First-principles data

[PBEsol] Pt₃PdCa₂ (space group #166): B_0 = 141 GPa
[MACE-MPA-0 (machine-learned potential)] Sn₄AgPd (space group #123): B_0 = 62 GPa
[PET-MAD-S 1.6 (machine-learned potential)] Ba2Al4Si3Sn (space group P-4m2): B_0 = 59 GPa
[Hartree-Fock] MgHgZnSe3 (space group P3m1): B_0 = 51 GPa
[PET-OMat-S (machine-learned potential)] Cu2PS4 (space group I-42m): B_0 = 44 GPa
[HSE06+D3(BJ)] ordered YClI₁.₅Br₀.₅ (space group #1): B_0 = 12 GPa
[PET-OMat-S (machine-learned potential)] ordered CuS₀.₅Te₀.₅ (space group #115): B_0 = 71 GPa
[PBEsol] HfSc₂O (space group #65): B_0 = 106 GPa
[PET-OMAD-S (machine-learned potential)] AlGaMg (space group #74): B_0 = 58 GPa
[PET-OMat-S (machine-learned potential)] ordered Ta₀.₅Nb₂.₅Fe (space group #139): B_0 = 187 GPa
[PBEsol] W₃TaCN₃ (space group #156): B_0 = 285 GPa
[rev-vdW-DF2] CaPb₂SbBr₂Cl (space group #123): B_0 = 31 GPa
[MACE-MPA-0 (machine-learned potential)] Pd₄RuTi₃ (space group #123): B_0 = 158 GPa
[MACE-MPA-0 (machine-learned potential)] Ca₂Ba₂As₂O (space group #139): B_0 = 39 GPa
[rVV10] V₂MgO₂F₈ (space group #12): B_0 = 24 GPa
[PBEsol] Re₂WTaP₄ (space group #42): B_0 = 250 GPa
[PBEsol] ScSrNaF₆ (space group #149): B_0 = 52 GPa
[r2SCAN] MgZnCdSe3 (space group P21): B_0 = 55 GPa
[PBEsol] InTlCl₂F₄ (space group #12): B_0 = 22 GPa
[PET-MAD-S 1.6 (machine-learned potential)] CdCaCs₂Br₆ (space group #225): B_0 = 23 GPa
[MACE-MPA-0 (machine-learned potential)] Sr3Sc2Li2O5Se2 (space group I4/mmm): B_0 = 73 GPa
[PET-OMAD-S (machine-learned potential)] PdZr₂N (space group #160): B_0 = 160 GPa
[HSEsol] FeGa2 (space group Fm-3m) (remark: not the ground state; doubtful): B_0 = 139 GPa
[PET-OMat-S (machine-learned potential)] NiPdLa₂Sb₂ (space group #187): B_0 = 77 GPa
[LDA] AlLu (space group #221): B_0 = 78 GPa
[PBEsol] PbSn₂Fe₃ (space group #187): B_0 = 98 GPa
[PBEsol] Ga₂ScZr₆C₃ (space group #12): B_0 = 114 GPa
[PBEsol] ordered Hf₀.₅Ti₀.₅O₂ (space group #13): B_0 = 195 GPa; vs experimental value: Hf0.5Ti0.5O2 (columbite-type (alpha-PbO2), disordered cations, Pbcn): bulk modulus = 147 GPa (ceramic, 300 K, high-pressure x-ray diffraction)
[PET-OMAD-S (machine-learned potential)] Cu2Ga2SeS3 (space group C2): B_0 = 79 GPa
[PBEsol] NbAg₃S₂TeSe (space group #8): B_0 = 28 GPa
[PBEsol] CdRu₂Y₃ (space group #123): B_0 = 88 GPa
[PBEsol] ZnTiMg (space group #129): B_0 = 70 GPa